Calculated properties

SOGGA gives CrSi in P21/c a V/N of 11.6 Å^3/atom. In experiments on CrSi (P213), the volume is 12.33 Å³/atom (diffraction).

GGA-PBEsol predicts that NbPdNO in P4/nmm, no. 129 has a V/N of 10.6 Å^3/atom.

OFR2 gives W3GaC2 in P63/mmc, no. 194 (at 4 GPa) a V/N of 12.1 Å^3/atom.

r²SCAN predicts that Mg3BN3 in P4/mmm (-2% biaxial strain in the (001) plane) has a V/N of 10.3 Å^3/atom. Experimentally, unstrained Mg3BN3 (P63/mmc) has a volume of 12.46 Å³/atom (diffraction).

MACE-MPA-0 (machine-learned potential) gives Ga2TaSbO8 in Cmmm a V/N of 11.3 Å^3/atom.

r²SCAN predicts that Sr4Au3Sb in I4/mmm, no. 139 (-1% biaxial strain in the (001) plane) has a V/N of 28.8 Å^3/atom.

GGA-PBEsol predicts that WFe3Ni4 in I4/mmm, no. 139 (at 2 GPa) has a V/N of 11.0 Å^3/atom.

SCAN predicts that gamma′-Co4N (-1% uniaxial strain along [001]) has a V/N of 10.1 Å^3/atom.